{"formula": "ordered Ta0.5Nb0.5Co2", "sg": "P-6m2", "case": "spins ferromagnetic", "xc": "r2SCAN", "remark": "doubtful: it includes the strain energy of another functional's geometry", "ΔEf [eV atom⁻¹]": -0.06}
{"formula": "B3 zirconium(IV) carbide", "xc": "PBEsol", "bulk modulus B0 [GPa]": 153, "measured": "ZrC (Fm-3m): bulk modulus 206 GPa (298 K)"}
{"formula": "vanadium monotelluride (VTe)", "sg": "Cmcm", "xc": "PBEsol", "cell volume per atom [Å³ per atom]": 20.7, "measured": "VTe (P63/mmc): volume 20.61 Å³/atom (diffraction)"}
{"formula": "Ca3NSb", "sg": "Pm-3m", "xc": "GLLB-SC", "calculated minimum direct band gap [eV]": 1.641}
{"formula": "half-Heusler MnPdSb", "sg": "F-43m", "xc": "r2SCAN", "bulk modulus B0 [GPa]": 103}
{"formula": "ZrSeTe", "sg": "R3m", "xc": "r2SCAN", "calculated energy band gap [eV]": 0.15}
{"formula": "Al2PAs", "sg": "R3m", "xc": "r2SCAN", "lowest q = 0 optical phonon frequency ν_opt (minus sign if imaginary) [cm^-1]": 96.33}
{"formula": "vacancy-ordered double perovskite rubidium hexachlorostannate(IV)", "sg": "Fm-3m", "case": "+1.5% uniaxial strain along [110]", "xc": "PBEsol", "electron effective mass [m_e]": 0.49}
{"formula": "WTiV2O8", "sg": "P2/m", "case": "-1.5% uniaxial strain along [001]", "xc": "PBE", "density of states N(E) averaged over approximately EF ± 0.4 eV [states/eV per atom]": 0.470, "spin polarization around the Fermi energy [%]": 78.69, "largest local spin magnetic moment μ_spin [μ_B]": 1.391, "total energy per atom referenced to zero strain [meV per atom]": 1.235, "σ_uniaxial (tensile > 0) [GPa]": -2.266}
{"formula": "AgTiV2O6", "sg": "Cm", "xc": "PBEsol", "largest local spin magnetic moment μ_spin [μ_B]": 1.051}
{"formula": "ordered NbAs0.125P0.875", "sg": "C2", "case": "+0.75% biaxial strain in the (001) plane", "xc": "PBE", "cell volume per atom [Å³ per atom]": 16.4}
{"formula": "In2SeS", "sg": "Pm", "case": "-3% uniaxial strain along [100]", "xc": "PBE+D3(BJ)", "lowest q = 0 optical phonon frequency ν_opt (minus sign if imaginary) [cm^-1]": 39.22}
{"formula": "GaNbO4", "sg": "Pmc21", "xc": "SevenNet-0 (machine-learned potential)", "G_VRH [GPa]": 20.88, "VRH-averaged elastic modulus E [GPa]": 52.20}
{"formula": "smithsonite (zinc(II) carbonate)", "case": "+1.5% biaxial strain in the (0001) plane", "xc": "GLLB-SC", "direction-averaged hole mass mh (harmonic mean) [m_e]": 1.935}
{"formula": "Li6NiCl8", "sg": "Fm-3m", "xc": "PBE", "ΔEf [eV atom⁻¹]": -1.60}
{"formula": "CdZn2Se3", "sg": "P3m1", "case": "+0.5% uniaxial strain along [11-20]", "xc": "r2SCAN", "mean transverse strain ε_trans [%]": -0.154}
{"formula": "tetragonal rutile tin(IV) oxide", "xc": "rigid-ion Morse (force field)", "remark": "without LO-TO splitting", "highest phonon wavenumber at q = 0 (without LO–TO splitting) [cm^-1]": 857, "measured": "highest zone-centre phonon 776 cm⁻¹ (rutile, single crystal, B2g, Raman)"}
{"formula": "ordered W0.5Mo0.5S2", "case": "nanosheet", "xc": "PBE", "direction-averaged hole mass mh (harmonic mean) [m_e]": 0.488}
{"formula": "PdAuSn6Bi2", "sg": "P2", "case": "-1.2% biaxial strain in the (100) plane", "xc": "PBEsol", "remark": "doubtful", "density of states N(E) averaged over approximately EF ± 0.2 eV [states/eV per atom]": 0.393}
{"formula": "ordered Sn0.2Si0.8C", "sg": "I-4m2", "case": "+1.5% biaxial strain in the (001) plane", "xc": "MACE-MPA-0 (machine-learned potential)", "total energy per atom referenced to zero strain [meV per atom]": 4.744, "average in-plane stress (σxx + σyy)/2 (tensile > 0) [GPa]": 4.332}
{"formula": "Co3PdSi4", "sg": "R3", "case": "+1% biaxial strain in the (10-10) plane", "xc": "PBEsol", "calculated energy band gap [eV]": 0.00}
{"formula": "potassium tetrathioantimonate (K3SbS4)", "sg": "I-43m", "xc": "PBEsol", "direction-averaged hole mass mh (harmonic mean) [m_e]": 1.476}
{"formula": "HfNb3N4", "sg": "C2/c", "xc": "PBEsol", "density of states N(E) averaged over approximately EF ± 0.4 eV [states/eV per atom]": 0.307}
{"formula": "AlAg", "sg": "C2/m", "case": "-1% biaxial strain in the (100) plane", "xc": "optB88-vdW", "density of states N(E) averaged over approximately EF ± 0.2 eV [states/eV per atom]": 0.358, "average Fermi velocity [10⁵ m/s]": 9.607}
{"formula": "SiSn", "sg": "Cm", "case": "-2% uniaxial strain along [010]", "xc": "SevenNet-l3i5 (machine-learned potential)", "cell volume per atom [Å³ per atom]": 27.0}
{"formula": "vacancy-ordered double perovskite rubidium hexachloropalladate(IV)", "sg": "Fm-3m", "xc": "GW (G₀W₀@PBE)", "calculated minimum direct band gap [eV]": 3.602}
{"formula": "hcp Cu", "sg": "P63/mmc", "case": "+3% uniaxial strain along [11-20], other dimensions held", "xc": "GFN1-xTB (tight binding)", "remark": "without LO-TO splitting", "highest phonon wavenumber at q = 0 (without LO–TO splitting) [cm^-1]": 140}
{"formula": "Ga3AlN3Sb", "sg": "Pmm2", "xc": "WC", "remark": "doubtful: it includes the strain energy of another functional's geometry", "ΔEf [eV atom⁻¹]": -0.34}
{"formula": "Ni2AuGe", "sg": "Fm-3m", "xc": "MACE-MPA-0 (machine-learned potential)", "elastic stiffness c11 [GPa]": 150.1, "elastic stiffness c12 [GPa]": 161.2, "elastic stiffness c44 [GPa]": -23.45}
{"formula": "LuAuSn", "sg": "F-43m", "xc": "PW91", "density of states N(E) averaged over approximately EF ± 0.2 eV [states/eV per atom]": 0.076}
{"formula": "manganous sulfide (MnS)", "sg": "I-4m2", "case": "-1% biaxial strain in the (001) plane", "xc": "PBEsol", "magnetic moment [μB/atom]": 0.00}
{"formula": "B2NP", "sg": "P3m1", "case": "-0.5% uniaxial strain along [1-100]", "xc": "LDA", "remark": "without LO-TO splitting", "highest phonon wavenumber at q = 0 (without LO–TO splitting) [cm^-1]": 1005}